ZnSe [P4/nmm, #129]; PBEsol+D3(BJ)-ATM (remark: without LO-TO splitting); highest zone-center phonon frequency: 246 cm⁻¹ [experiment: ZnSe (zinc blende, F-43m): highest zone-centre phonon = 205 cm⁻¹ (powder, 300 K, Raman scattering)]
In₂GaSb₃ [Cm, #8]; LAK (remark: doubtful: it includes the strain energy of another functional's geometry); formation energy: -0.3 eV per atom
W₂C [P-31m, #162], under biaxial strain of -1.5% in the (0001) plane; optB86b-vdW; volume: 12 Å³ per atom
PtCoOSe [R3m, #160], -1.5% [11-20] uniaxial strain; CHGNet 0.3.0 (machine-learned potential); volume: 15 Å³ per atom
TiVNbN3 [P3m1]; GGA-PBE; density of states within about 0.2 eV of the Fermi level: 0.581 states/eV per atom
MgAg2In [Fm-3m], on the lattice of LiAg2In; GGA-PBE; density of states within about 0.2 eV of the Fermi level: 0.198 states/eV per atom; mean Fermi velocity: 14.59 10⁵ m/s
MnFe₂Co₄Ni₅ [Pmm2, #25]; MEAM (force field) (remark: without LO-TO splitting); highest zone-center phonon frequency: 296 cm⁻¹
La2ScTiO6 [P4/mmm]; GGA-PBE; formation energy: -3.3 eV per atom